Simulation summary

compound; symmetry; case; method; result; experiment
monoclinic LiV3O8 (lithium trivanadate); P2_1/m, No. 11; -; DFT (r2SCAN); E_f -2.5 eV atom⁻¹; -
monoclinic CdCu2GeSeS3; Cm, No. 8; interstitial Cd; the study of a defect (r2SCAN, against HSE06's band edges); "defect formation enthalpy at mid-gap EF under the growth conditions most favourable to the defect 3.01 eV; energy to form the interstitial from its elemental reservoir at a mid-gap Fermi level 1.96 eV"; -
tetragonal Rh2NiCr (111) surface; P4/mmm, No. 123; -; DFT (r2SCAN); WF 4.8 eV; -
Cs2NaLaH6; Fm-3m; -; r2SCAN+U, at the ground state's structure; estimated energy separation from the Ce³⁺ 5d state to the conduction band minimum 0.44 eV; -
baddeleyite-type NbON; P21/c; -; DD-r2SCANH with spin-orbit coupling; theoretical bandgap energy 2.7 eV; NbON (P21/c): band gap 2.1 eV (film)
orthorhombic Zn2AgF5; Cmcm, No. 63; -; r2SCAN+rVV10; E_f -2.2 eV atom⁻¹; -
monoclinic Ti3K2O7; P2_1/m, No. 11; -; G0W0 with the Bethe-Salpeter equation (from r2SCAN); "theoretical Eg^opt (G0W0+BSE) 4.06 eV; lowest zero-momentum exciton energy EX (G0W0/BSE) 4.12 eV; theoretical Eb of the optical-gap exciton 1.11 eV"; -
TiGaSi; Cmcm; (131) surface; DFT (r2SCAN); surface energy γ 1.6 J/m2; -
tetragonal ZnCdSi2P4; I-4, No. 82; Sb atom occupying a P lattice site; the study of a defect (r2SCAN, against HSE06's band edges); defect formation enthalpy at mid-gap EF under the growth conditions most favourable to the defect 0.75 eV; -
Mg2Al7; P-31m; -; DFT-PBEsol; E_f 0.0 eV atom⁻¹; -
CaZnSn; P63/mmc; -; r2SCAN+rVV10; "rigidity modulus 37 GPa; modulus of elasticity in tension 88 GPa"; -
hexagonal Ir3RuHo2; P6_3/mmc, No. 194; -; DFT (r2SCAN); V/N 18 Å³ per atom; -